Calculated properties

PET-OMat-S (machine-learned potential) predicts that HgZn4Te5 (I-4m2) ([100]–[001] shear strain: +1.2%) has a lowest ω_opt(Γ) (< 0 if imaginary) of 26.60 cm⁻¹.

HSE06 predicts that AuInSn (P42/mmc) has a mean density of states in a window of roughly ±0.2 eV centred on EF of 0.368 states/eV per atom.

rVV10 gives MgBi2F12 (P-1) an E_f of -2.3 eV per atom.

HSE06 predicts that Cd4HgS4Te (Imm2) (-1% biaxial strain in the (001) plane) has a lowest ω_opt(Γ) (< 0 if imaginary) of 29.20 cm⁻¹.

DD-r2SCANH+SOC gives PtS6F2 (C2/m) a theoretical lowest direct band-gap energy E_dir of 3.348 eV.

HISS predicts that MnCo4Ga3 (R-3m) (biaxial ε∥ = -3.6%, (0001) plane) (remark: doubtful) has an average volume per atom of 13 Å³/atom.

HSE06 predicts that Ir3Rh (Pm-3m) (remark: without LO-TO splitting) has a highest phonon wavenumber at q = 0 (without LO–TO splitting) of 220 cm⁻¹.

rigid-ion Morse (force field) gives tetragonal strontium titanate ([110]–[001] shear strain: +3.6%) (remark: doubtful) a strain-induced change in total energy of 6.164 meV/atom and a σ_shear of 4.548 GPa.

PBEsol predicts that Ag3TaS3Se (R3m) has a θD from elastic constants of 178.3 K.

r2SCAN gives GeSb3 (R-3m) a highest Γ-point phonon frequency of the simulation cell of 166.6 cm⁻¹.

r2SCAN gives MgYSn2 (I4/mmm) a lowest ω_opt(Γ) (< 0 if imaginary) of 92.52 cm⁻¹, a phonon-limited basal-plane resistivity at 300 K of 21.40 μΩ·cm, a 300 K lattice-scattering resistivity along c of 21.98 μΩ·cm, an electron-phonon coupling parameter of 0.517 and an average distance an electron travels between collisions at 300 K of 6.966 nm.

HSE12+SOC predicts that RbLi2VO4 (I-42m) has a theoretical lowest direct band-gap energy E_dir of 5.951 eV.

r2SCAN predicts that Y2Hf2GeSi (P4mm) (in the unit cell of Y2Ti2GeSi) (remark: doubtful) has a ħω_p,ab of 3.515 eV.

MVS gives InSiTe3 (C2/m) a theoretical band gap of 1.4 eV.

LDA predicts that 3R-molybdenum diselenide (uniaxial ε_[11-20] = -3%, ε⊥ = 0) (remark: without LO-TO splitting) has a highest phonon wavenumber at q = 0 (without LO–TO splitting) of 352 cm⁻¹. In experiments on MoSe2 (bilayer, P63/mmc), the highest zone-centre phonon is 354 cm⁻¹ (few layers, 2 layers, 4 K, near-resonant Raman).

PBEsol gives rock-salt NaF (Fm-3m) a polycrystalline Poisson's ratio ν (Hill average) of 0.234, a polycrystalline longitudinal sound velocity of 5.712 km s⁻¹, a transverse elastic wave velocity in the polycrystal of 3.364 km s⁻¹ and a θD from elastic constants of 477.9 K. Experimentally, NaF (Fm-3m) has a Poisson's ratio of 0.24 (single crystal, 300 K, isotropic average of handbook single-crystal elastic constants), a longitudinal speed of sound of 5.663 km/s (NaCl structure, polycrystal, derived from elastic constants and density, VRH average), a transverse speed of sound of 3.34 km/s (rock salt, polycrystal) and a Debye temperature of 492 K (NaCl structure, 298 K, from elastic constants).

r2SCAN predicts that RbKAuBi (P21/m) has an E_f of -0.5 eV per atom.

HSE06+D3 gives α-arsenic telluride (C2/m) (biaxial ε∥ = -2%, (001) plane) a theoretical lowest direct band-gap energy E_dir of 0.884 eV, a strain-induced change in total energy of 4.480 meV/atom and an average in-plane normal stress (+ tensile, − compressive) of -1.394 GPa. Experimentally, unstrained As2Te3 (C2/m) has a band gap of 1.0 eV (298 K).

SevenNet-l3i5 (machine-learned potential) predicts that MgZn3S3Se (Amm2) has an E_f of -0.9 eV per atom.

PBEsol predicts that SrSbAs (Cmcm) has an E_f of -0.8 eV per atom.

r2SCAN predicts that In3Al2P3As2 (R3m) (under 3 GPa) (remark: without LO-TO splitting) has a highest phonon wavenumber at q = 0 (without LO–TO splitting) of 458 cm⁻¹.

HSE06 gives HfFeIrIn (F-43m) an E_f of -0.3 eV per atom.

r2SCAN predicts that ScRhZn4 (F-43m) has an orientationally averaged effective hole mass (harmonic average) of 0.151 m₀.

rVV10 predicts that Nb4C3 (C2/m) has a theoretical band gap of 0.0 eV.

PBEsol gives BaCuZnSn (R3m) a lowest ω_opt(Γ) (< 0 if imaginary) of 55.97 cm⁻¹.

optB86b-vdW gives K2AuBr2Cl2 (Cmmm) (biaxial ε∥ = -1%, (001) plane) a mean density of states in a window of roughly ±0.2 eV centred on EF of 0.418 states/eV per atom, a strain-induced change in total energy of 0.896 meV/atom and an average in-plane normal stress (+ tensile, − compressive) of -0.406 GPa.

PET-OMat-S+D3(BJ) (machine-learned potential) gives MgZnGeS4 (I-4) (-1.2% axial strain in the [110] direction) a strain-induced change in total energy of 0.637 meV/atom and a uniaxial stress σ (positive in tension) of -0.816 GPa.

HSE12s gives MoGeO2 (R-3m) (-2% axial strain in the [11-20] direction) a theoretical band gap of 0.0 eV.

RPA@r2SCAN predicts that LiHfPtGa (F-43m) has an E_f of -0.8 eV per atom.

PET-OMAD-S (machine-learned potential) predicts that NaCl-type tin arsenide (under 2 GPa) has a polycrystalline longitudinal sound velocity of 4.103 km s⁻¹, a transverse elastic wave velocity in the polycrystal of 2.087 km s⁻¹ and a θD from elastic constants of 246.0 K. In the lab, SnAs (Fm-3m) at ambient pressure shows a Debye temperature of 204 K (single crystal, calorimetric, T^3 term of low-temperature specific heat).

PBEsol gives Al3TiRh4 (P4/mmm) (remark: without LO-TO splitting) a highest phonon wavenumber at q = 0 (without LO–TO splitting) of 374 cm⁻¹.

PBEsol gives LaRuSn (P4/nmm) an elastic stiffness coefficient c33 of 110.4 GPa, an elastic stiffness coefficient c44 of 10.23 GPa, a direction-averaged Drude plasma frequency of 2.792 eV, a ħω_p,ab of 2.715 eV, a c-axis Drude plasma frequency of 2.940 eV and a (ρλ)_avg over directions of 16.36 10⁻¹⁶ Ω m².